Within r2SCANh, HgSi2O5 (space group P2_1/c) (remark: without LO-TO splitting) is found to have an ω_max(Γ) of 1224 cm-1.
ScLaO3 (space group I4/mcm) was studied in r2SCAN (remark: without LO-TO splitting), where its ω_max(Γ) equals 743 cm-1.
Mn4Sr3BaO12 (space group R-3m) was studied in r2SCAN (remark: without LO-TO splitting), where its ω_max(Γ) equals 770 cm-1.
Within HSE06, Ga3BN4 (space group Cm) (remark: without LO-TO splitting) is found to have an ω_max(Γ) of 843 cm-1.
Bi3NaS5 (space group C2/m) was studied in r2SCAN+rVV10 (remark: without LO-TO splitting), where its ω_max(Γ) equals 315 cm-1.
Hf2YCsO6 (space group P-4) was studied in r2SCAN0 (remark: without LO-TO splitting), where its ω_max(Γ) equals 748 cm-1.
Within r2SCAN, Ti3HfBa4O12 (space group R3m) (remark: without LO-TO splitting) is found to have an ω_max(Γ) of 768 cm-1.
TiZr3Ba4O12 (space group I4mm) was studied in r2SCANh (remark: without LO-TO splitting), where its ω_max(Γ) equals 804 cm-1.
KGaTe2 (space group C2/c) was studied in r2SCAN+rVV10 (remark: without LO-TO splitting), where its ω_max(Γ) equals 233 cm-1.
Within r2SCAN, GdB3O6 (space group R-3c) (remark: without LO-TO splitting) is found to have an ω_max(Γ) of 1466 cm-1.
As measured, TiCdO3 (R-3) has a highest zone-centre phonon of 694 cm⁻¹ (powder, Raman spectroscopy). TiCdO3 (space group Pnma) was studied in r2SCANh (remark: without LO-TO splitting), where its ω_max(Γ) equals 801 cm-1.
ilmenite-type TiZnO3 was studied in r2SCANh (remark: without LO-TO splitting), where its ω_max(Γ) equals 720 cm-1.
Within HSE06, TeSeO4 (space group C2) (remark: without LO-TO splitting) is found to have an ω_max(Γ) of 838 cm-1.
ScSbS3 (space group Pnma) was studied in r2SCANh (remark: without LO-TO splitting), where its ω_max(Γ) equals 375 cm-1.
Within r2SCAN0, ZrTm2O5 (space group Cmcm) (remark: without LO-TO splitting) is found to have an ω_max(Γ) of 742 cm-1.
Within r2SCANh, Ba2HfTa2O6(BO3)2 (space group R-3) (remark: without LO-TO splitting) is found to have an ω_max(Γ) of 1265 cm-1.
Measurements on ZrSiO4 (I41/amd) find a highest zone-centre phonon of 1008 cm⁻¹ (zircon, tetragonal, Raman spectroscopy). zircon (ZrSiO4) was studied in PBE0 (remark: without LO-TO splitting), where its ω_max(Γ) equals 1018 cm-1.
Sr3CaO4 (space group Pm-3m) was studied in r2SCAN (remark: without LO-TO splitting), where its ω_max(Γ) equals 348 cm-1.
Within r2SCAN+U, Cu2MnTi2O8 (space group C2/m) (remark: without LO-TO splitting) is found to have an ω_max(Γ) of 713 cm-1.
Ti2GaLiO6 (space group Cm) was studied in r2SCAN (remark: without LO-TO splitting), where its ω_max(Γ) equals 772 cm-1.
Zn2MgCaO4 (space group Pmn2_1) was studied in r2SCAN (remark: without LO-TO splitting), where its ω_max(Γ) equals 585 cm-1.
NbTaMnO6 (space group P2_12_12) was studied in r2SCAN+U (remark: without LO-TO splitting), where its ω_max(Γ) equals 869 cm-1.
BiLiS2 (space group Pnma) was studied in r2SCAN (remark: without LO-TO splitting), where its ω_max(Γ) equals 426 cm-1.
Within r2SCAN, NbKO2F2 (space group Ama2) (remark: without LO-TO splitting) is found to have an ω_max(Γ) of 868 cm-1.
NiAs2O4 (space group P4_2/mbc) was studied in r2SCAN+U (remark: without LO-TO splitting), where its ω_max(Γ) equals 826 cm-1.
ZnAl3SiN5 (space group P2221) was studied in r2SCAN (remark: without LO-TO splitting), where its ω_max(Γ) equals 990 cm-1.
Within r2SCANh, CdGe4Te4Se (space group P3m1) (remark: without LO-TO splitting) is found to have an ω_max(Γ) of 192 cm-1.
Re2GaAlSi2 (space group P4mm) was studied in HSEsol (remark: without LO-TO splitting), where its ω_max(Γ) equals 495 cm-1.
Within r2SCAN, Sr2SiB2O7 (space group P-42_1m) (remark: without LO-TO splitting) is found to have an ω_max(Γ) of 1231 cm-1.
Within HSEsol, TiZnAgCsS4 (space group P2) (remark: without LO-TO splitting) is found to have an ω_max(Γ) of 456 cm-1.
As measured, CaF2 (fluorite, Fm-3m) has a highest zone-centre phonon of 323 cm⁻¹ (single crystal, 300 K, Raman spectroscopy). Within r2SCAN, CaF2 (space group Pnma) (remark: without LO-TO splitting) is found to have an ω_max(Γ) of 426 cm-1.
Within r2SCANh, CsRb2Hf3Ge3TaO16 (space group Cm) (remark: without LO-TO splitting) is found to have an ω_max(Γ) of 895 cm-1.